DFT results

At the r²SCAN level, HgMoO4 [C2/c, monoclinic] ((100) in-plane biaxial strain of -1.2%) shows a lattice constant b of 6.062 Å, a unit-cell edge length c of 5.077 Å, a density of 7.354 g/cm³, a mean nearest-neighbour (NN) spacing of 1.845 Å, a minimum distance from Mo to its nearest neighbors of 1.723 Å and a maximum distance from Mo to its first-shell neighbors of 1.931 Å. In experiments on HgMoO4 (C2/c), a = 11.282, b = 6.055, c = 5.154 Å (structure determination, on the paper's own axes).

According to r2SCAN+D3(BJ), CuSiSO2 [Pmc2_1, orthorhombic] (pressure: 4 GPa) (remark: doubtful: two programs disagree under rVV10) has a lattice constant b of 5.814 Å.

At the r2SCAN+D3(BJ) level, O [Cmcm] (at 3 GPa) shows a lattice constant b of 3.873 Å, a unit-cell edge length c of 2.965 Å and a density of 2.607 g/cm³. Measurements on O2 (solid, Pm-3n) at ambient pressure find a density of 1.359 g/cm³ (solid at melting point).

At the GGA-PBEsol level, TeO2 [P212121] shows a lattice constant b of 4.941 Å, a unit-cell edge length c of 8.565 Å, a density of 5.834 g/cm³ and a mean nearest-neighbour (NN) spacing of 1.894 Å. As measured, TeO2 (P212121) has b = 4.881 Å (single crystal, 296 K, single-crystal X-ray diffraction, on the paper's own axes). As measured, TeO2 (phase not stated) has a density of 5.91 g/cm³ (one of two forms listed, form not named).

According to r2SCAN+D3(BJ), AgNCO [Cmcm, orthorhombic] ((100) in-plane biaxial strain of +2%) has a lattice constant b of 11.14 Å, a unit-cell edge length c of 5.939 Å, a density of 4.288 g/cm³ and a mean nearest-neighbour (NN) spacing of 1.433 Å. Experimentally, AgNCO (Cmcm) has a = 3.88, b = 10.752, c = 5.804 Å (crystal structure redetermination, on the paper's own axes). Experimentally, unstrained AgNCO (orthorhombic, Cmcm) has a density of 4.107 g/cm³ (single crystal, X-ray density, X-ray diffraction).

According to HSE06+D3, montroydite (HgO) [Pnma] has a lattice constant b of 5.714 Å, a unit-cell edge length c of 3.626 Å and a density of 10.45 g/cm³. Experimentally, it has a = 6.613, b = 5.521, c = 3.522 Å (diffraction, on the paper's own axes) and a density of 11.14 g/cm³ (293 K, red form).

According to rVV10, PbFBr [P2_1/m, monoclinic] has a lattice constant b of 4.529 Å, a unit-cell edge length c of 6.632 Å, a density of 6.226 g/cm³, a mean nearest-neighbour (NN) spacing of 2.630 Å and a mean nearest-neighbour (NN) distance of lead for a coordination number of 3 of 2.436 Å.

According to r²SCAN, GaSe2 [P1] (remark: doubtful) has a lattice constant b of 6.211 Å.

According to HSE, Pb2Sn2Se2TeS [Cm] (-1.6% uniaxial strain along [010]) has a lattice constant b of 4.261 Å.

At the r²SCAN level, α-V2O5 [Pmmn, orthorhombic] (remark: doubtful: two programs disagree under PBEsol) shows a lattice constant b of 11.52 Å, a unit-cell edge length c of 4.373 Å and a minimum distance from O to its nearest neighbors of 1.573 Å. Experiment gives V2O5 (Pmmn) a = 11.493, b = 3.562, c = 4.369 Å (powder X-ray diffraction, on the paper's own axes).

At the HSE06+D3 level, BiNO2F6 [Cmmm, orthorhombic] (pressure: 1.5 GPa) shows a lattice constant b of 6.879 Å, a unit-cell edge length c of 5.706 Å, a density of 4.510 g/cm³, a mean nearest-neighbour (NN) spacing of 1.729 Å, a minimum distance from Bi to its nearest neighbors of 1.980 Å and a maximum distance from Bi to its first-shell neighbors of 1.997 Å.

At the GGA-PBEsol level, InSb2Te [P-1, triclinic] (remark: doubtful) shows a lattice constant b of 6.900 Å.

According to r²SCAN, CdHgC4N4Se3S [P1, triclinic] has a lattice constant b of 8.588 Å, a unit-cell edge length c of 8.614 Å, a density of 3.631 g/cm³ and a mean nearest-neighbour (NN) spacing of 1.511 Å.

According to GGA-PBEsol, RbAsF4 [C2, monoclinic] has a lattice constant b of 4.725 Å, a unit-cell edge length c of 6.474 Å, a density of 3.459 g/cm³, a mean nearest-neighbour (NN) spacing of 2.013 Å and a mean nearest-neighbour (NN) distance of rubidium for a coordination number of 8 of 2.965 Å.

At the GGA-PBEsol level, In3Pt2 [C2/m] shows a lattice constant b of 4.551 Å, a unit-cell edge length c of 5.530 Å, a density of 12.31 g/cm³, a mean nearest-neighbour (NN) spacing of 2.721 Å and a mean nearest-neighbour (NN) distance of indium for a coordination number of 4 of 2.788 Å.

According to r²SCAN, Sr2HgO2Cl2 [C2/m, monoclinic] ((001) in-plane biaxial strain of -1%) has a lattice constant b of 3.934 Å, a unit-cell edge length c of 7.753 Å, a density of 5.192 g/cm³ and a mean nearest-neighbour (NN) spacing of 2.436 Å.

At the r²SCAN level, Pd4Sn [Cmmm, orthorhombic] (remark: doubtful) shows a lattice constant b of 11.13 Å.

At the GGA-PBEsol level, Zn2In [Cmcm, orthorhombic] (remark: doubtful) shows a lattice constant b of 12.72 Å.

At the r²SCAN level, K6Hg3O [C2/m] (at 1 GPa) shows a lattice constant b of 7.509 Å, a unit-cell edge length c of 6.991 Å, a density of 4.133 g/cm³, a mean nearest-neighbour (NN) spacing of 2.640 Å, a minimum distance from Hg to its nearest neighbors of 2.811 Å and a maximum distance from Hg to its first-shell neighbors of 2.811 Å.

At the r²SCAN level, ordered Sn0.5Ge0.5 [Cmc2_1, orthorhombic] (remark: doubtful: two programs disagree under PBEsol) shows a lattice constant b of 8.055 Å.

At the rVV10 level, ZrW2O8 [C2/m, monoclinic] shows a lattice constant b of 5.986 Å, a density of 5.513 g/cm³, a mean nearest-neighbour (NN) spacing of 1.816 Å and a lattice angle β of the conventional cell of 90.07 °. Experimentally, ZrW2O8 (cubic, ordered, P213) has a density of 5.0345 g/cm³ (0.3 K).

At the GGA-PBEsol level, CsRbAu2Cl2F4 [Cm, monoclinic] shows a lattice constant b of 6.392 Å, a unit-cell edge length c of 8.596 Å, a density of 4.907 g/cm³, a mean nearest-neighbour (NN) spacing of 2.246 Å and a lattice angle β of the conventional cell of 113.6 °.

At the r2SCAN+D3(BJ) level, Cu2SnGeO6 [Pmm2] (remark: not the ground state; doubtful: two programs disagree under rVV10) shows a lattice constant b of 7.846 Å and a unit-cell edge length c of 4.982 Å.

According to r²SCAN, CsKP2O4 [C2, monoclinic] (remark: doubtful: two programs disagree under PBEsol) has a lattice constant b of 9.775 Å.

According to HSE06+D3, SbF3 [Ama2, orthorhombic] (pressure: 1.5 GPa) has a lattice constant b of 7.235 Å, a unit-cell edge length c of 4.829 Å, a density of 4.820 g/cm³, a mean nearest-neighbour (NN) spacing of 1.980 Å, a minimum distance from F to its nearest neighbors of 1.978 Å and a maximum distance from F to its first-shell neighbors of 1.984 Å. In the lab, SbF3 (Ama2) shows a = 7.26, b = 7.46, c = 4.95 Å (single crystal, single-crystal diffraction, on the paper's own axes). In the lab, SbF3 (orthorhombic, Ama2) at ambient pressure shows a density of 4.379 g/cm³ (294 K).

According to GGA-PBEsol, Ru5Ga [Cmmm] (remark: doubtful) has a lattice constant b of 11.54 Å.

At the r2SCAN+rVV10 level, WOF3 [Cmcm] (+0.8% biaxial strain in the (100) plane) shows a lattice constant b of 5.558 Å, a unit-cell edge length c of 5.542 Å, a density of 6.831 g/cm³, a mean nearest-neighbour (NN) spacing of 1.899 Å, a minimum distance from W to its nearest neighbors of 1.852 Å and a maximum distance from W to its first-shell neighbors of 2.079 Å.

According to r2SCAN+D3(BJ), VF2Cl2 [P2/c] (at 1.5 GPa) (remark: doubtful: two programs disagree under rVV10) has a lattice constant b of 7.418 Å, a minimum distance from F to its nearest neighbors of 1.810 Å and a maximum distance from F to its first-shell neighbors of 1.810 Å.

At the GGA-PBEsol level, KSiO2H [Cmcm, orthorhombic] (remark: doubtful) shows a lattice constant b of 10.17 Å.

According to r2SCAN+D3(BJ), monoclinic NO2 (pressure: 6 GPa) (remark: doubtful) has a lattice constant b of 4.243 Å, a mean nearest-neighbour (NN) spacing of 1.182 Å, a minimum distance from N to its nearest neighbors of 1.181 Å, a maximum distance from N to its first-shell neighbors of 1.183 Å and a ΔV/V0 of -20.78 %. Measurements on NO2 (P21/c) find a = 5.917, b = 4.758 Å (diffraction, on the paper's own axes).

According to r²SCAN, AgBiSF2 [Cmcm, orthorhombic] (remark: doubtful: two programs disagree under PBEsol) has a lattice constant b of 14.04 Å.

According to r²SCAN, ZnSnO3 [Pnma, orthorhombic] (remark: doubtful: two programs disagree under PBEsol) has a lattice constant b of 7.809 Å.